At the r2SCAN level, Ca3Nb2O8 (calcium niobium oxide) (R-3m) shows a mean atomic volume of 14 Å³/atom.

According to r2SCAN, Zn5CdTe6 (zinc cadmium telluride) (P31m) has a mean atomic volume of 30 Å³/atom.

At the r2SCAN level, Pb2CGe (P63mc) shows a mean atomic volume of 25 Å³/atom.

According to BEEF-vdW, Ta6AlGe (Pm-3) has a mean atomic volume of 18 Å³/atom.

Experiment gives SrAuBi (P63/mmc) a volume of 28.80 Å³/atom (diffraction). According to MACE-MPA-0+D3(BJ) (machine-learned potential), SrAuBi intermetallic (P63/mmc) has a mean atomic volume of 29 Å³/atom.

At the r2SCAN+rVV10 level, Cd2MnI5Cl (Cm) (+1.5% [100] uniaxial strain) shows a mean atomic volume of 34 Å³/atom.

According to LDA, ZrAgIn2 intermetallic (P4/mmm) has a mean atomic volume of 20 Å³/atom.

According to PET-OMAD-S (machine-learned potential), Mg2HgZn2Te5 (R3m) (at 1 GPa) has a mean atomic volume of 31 Å³/atom.

At the SevenNet-0 (machine-learned potential) level, Cs2SeI4 (I4/mmm) shows a mean atomic volume of 55 Å³/atom.

According to LDA, Sc2ZrN2 (scandium zirconium nitride) (R-3m) has a mean atomic volume of 14 Å³/atom.

At the HSE06 level, MgTi5 (P-6m2) (at 5 GPa) shows a mean atomic volume of 17 Å³/atom.

Experimentally, SiO2 (P3221) has a volume of 12.58 Å³/atom (298 K, diffraction). At the HSE06+D3(BJ) level, SiO2 (P-3m1) shows a mean atomic volume of 9 Å³/atom.

According to PBEsol, ScAlN2 (P4/mmm) (at 4 GPa) has a mean atomic volume of 10 Å³/atom.

At the r2SCAN+SOC level, ScAu2Sb (scandium gold antimonide) (I4/mmm) shows a mean atomic volume of 20 Å³/atom.

At the PBEsol level, ordered In0.2Al0.8Sb (I-4) shows a mean atomic volume of 30 Å³/atom.

At the PBEsol level, Cd3Hg3S4Te2 (P3m1) shows a mean atomic volume of 28 Å³/atom.

At the PET-OMAD-S (machine-learned potential) level, ordered Sc0.75Ga0.25N (Pmmn) shows a mean atomic volume of 11 Å³/atom.

According to LDA, SrCaAuAl intermetallic (Amm2) has a mean atomic volume of 27 Å³/atom.

At the WC level, ZnPtSn (F-43m) shows a mean atomic volume of 20 Å³/atom.

At the EAM (force field) level, TaMoCo6 intermetallic (P4/mmm) shows a mean atomic volume of 12 Å³/atom.

According to LDA, ordered Cd0.5Hg0.5S (P3m1) has a mean atomic volume of 24 Å³/atom.

At the r2SCAN level, AlB3N4 (P-43m) (+1.5% [111] uniaxial strain) shows a mean atomic volume of 7 Å³/atom.

Measurements on Mo2N (I41/amd) find a volume of 11.76 Å³/atom (diffraction). At the PET-MAD-S 1.6 (machine-learned potential) level, Mo2N (molybdenum nitride) (P-31m) shows a mean atomic volume of 12 Å³/atom.

At the rVV10 level, ZrPtS2Se2 (P-3m1) shows a mean atomic volume of 23 Å³/atom.

At the PBEsol level, Zn2SeS (R3m) shows a mean atomic volume of 17 Å³/atom.

Measurements on CaZrO3 (Pm-3m) find a volume of 12.99 Å³/atom (diffraction). According to HSE06, CaZrO3 (Cmcm) has a mean atomic volume of 13 Å³/atom.

According to PET-MAD-S 1.6 (machine-learned potential), ordered In0.25Al0.75N (P3m1) has a mean atomic volume of 12 Å³/atom.

At the SevenNet-l3i5 (machine-learned potential) level, HgGaAlS3Se (P1) (-2% biaxial strain in the (010) plane) shows a mean atomic volume of 24 Å³/atom.

According to N12-SX, CsVN2 (cesium vanadium nitride) (Fd-3m) has a mean atomic volume of 18 Å³/atom.

According to HSE12s, LiAgIn2SeS3 (P1) has a mean atomic volume of 25 Å³/atom.

At the HSE06 level, Cs2HgGeSe4 (I-42m) shows a mean atomic volume of 34 Å³/atom.

Measurements on LiPtAl2 (Fm-3m) find a volume of 13.44 Å³/atom (diffraction). At the PBEsol level, LiPtAl2 intermetallic (Fm-3m) shows a mean atomic volume of 14 Å³/atom.